Computed values

Compound	Symmetry	System	experiment	Theory	Remark	Result
TiAl3-type Pd3In	I4/mmm	Ag substituting for In, 1 in 8	-	DFT-HSE06	-	energy of substitution 2.19 eV
AlPd5Sc2	Pbam, no. 55	La-for-Sc substitution (La_Sc), 1 of 8 replaced	-	DFT-HSE06	-	density of states within about 0.4 eV of the Fermi energy 0.396 states/eV per atom
Al2Ni2Ru3Ti3	Amm2, no. 38	-	-	PET-OMat-S (machine-learned potential)	-	average volume per atom 13.7 Å³ per atom
In3AlO6	R-3	Cd substituting for Al (site 1 of 2), 1 in 4	-	DFT-r2SCAN	-	a 8.933 Å; cell parameter along the c axis 10.69 Å; ⟨d⟩ from the doped site to its 6 NNs 2.182 Å; ΔV/V (per-atom volumes) 3.668 %
CHf2Rh6 (111) surface	Fm-3m, no. 225	slab thickness = 18.3 Å	-	r²SCAN+rVV10+SOC	-	work function φ 5.26 eV
ordered Hg0.25Zn0.75Se (11-20) surface	P3m1, no. 156	slab thickness = 10.1 Å	-	DFT (LDA)	-	calculated band gap Eg 1.15 eV
TaAg	Pm-3m	-	-	DFT-r2SCAN	-	calculated band gap Eg 0.00 eV
1T-tantalum(IV) sulfide	-	Pb-for-Ta substitution (Pb_Ta), 25% Pb doping	-	v2-sregTM	-	density of states within about 0.4 eV of the Fermi energy 0.304 states/eV per atom
ordered In0.6Ga0.4N	Imm2, no. 44	-	-	DFT-r2SCAN	-	calculated largest gap near EF 0.454 eV; calculated HOMO-LUMO energy gap ΔEHL 0.454 eV
EuFe2P2 (101) surface	I4/mmm, no. 139	slab thickness = 10.6 Å	-	CHGNet 0.3.0 (machine-learned potential)	-	surface formation energy 0.84 J/m^2
Ga2HfY2 (100) surface	P4/mbm, no. 127	slab thickness = 10.9 Å	-	DFT-r2SCAN	-	density of states within about 0.2 eV of the Fermi energy 0.957 states/eV per atom
ordered HfSb0.25As0.5P0.25 (11-20) surface	P-6m2, no. 187	slab thickness = 9.4 Å	-	r²SCAN+rVV10	-	work function φ 4.08 eV
AgNi2Te3	P-3m1, no. 164	neutral Ag antisite on the Ni site (Ag_Ni) (next to 6 Te), 36-site supercell	-	DFT-HSE06	-	density of states within about 0.4 eV of the Fermi energy 0.198 states/eV per atom
TiTaCo2Al2Ni2	Cm	-	-	MACE-MPA-0 (machine-learned potential)	-	θD from elastic constants 360.2 K
Rb2O (rubidium monoxide)	R-3m, no. 166	-	Rb2O (Fm-3m): volume = 25.52 Å³/atom (diffraction)	AM05	-	average volume per atom 33.2 Å³ per atom
Sc6PAs5	C2/m	(010) surface, 11.4 Å film	-	DFT (LDA)	-	work function φ 4.33 eV
NiTi2W	Fm-3m, no. 225	Hf-for-Ti substitution (Hf_Ti), 1 of 16 replaced	-	DFT-PBEsol	-	energy of substitution 0.35 eV
ordered In0.5Al0.5P0.75As0.25	P3m1, no. 156	Hg-for-Al substitution (Hg_Al) (next to 1 As and 3 P), 1 of 8 replaced	-	DFT (LDA)	-	calculated largest gap near EF 0.983 eV; calculated HOMO-LUMO energy gap ΔEHL 0.000 eV
tetragonal platinum monosulfide	-	Ag-for-Pt substitution (Ag_Pt), 1 of 16 replaced	undoped PtS (P42/mmc): optical gap = 0.8 eV (298 K)	DFT-HSE06	-	calculated largest gap near EF 0.324 eV; calculated HOMO-LUMO energy gap ΔEHL 0.324 eV; largest atomic spin magnetic moment 0.240 μB
FeLaSi2	P21/m, no. 11	neutral B interstitial defect (B_i), supercell size: 32 atoms, reference: pure elements	-	DFT-HSE06	doubtful: it includes the strain energy of another functional's geometry	formation energy 1.62 eV
Na2O4Rb2Th	C2/m, no. 12	Pb-for-Na substitution (Pb_Na), 1 of 6 replaced	-	DFT-r2SCAN	-	largest atomic spin magnetic moment 0.026 μB
AuNb3	Pm-3n, no. 223	Sc-for-Au substitution (Sc_Au), 1 of 8 replaced	-	DFT-HSE06	-	density of states within about 0.4 eV of the Fermi energy 0.903 states/eV per atom
FeMn4Ni4Pt (110) surface	P4/m, no. 83	slab thickness = 18.8 Å	-	DFT-PBEsol	-	density of states within about 0.2 eV of the Fermi energy 0.796 states/eV per atom; spin polarisation of the electronic states near the Fermi level -39.38 %; largest atomic spin magnetic moment 3.889 μB
NaO4Ti2	Fd-3m, no. 227	neutral vacant Na site (Va_Na), 28-site supercell	-	DFT-r2SCAN	-	mean radial displacement of the defect's first coordination shell (positive outward) -0.009 Å; maximum atomic displacement in the host lattice 0.057 Å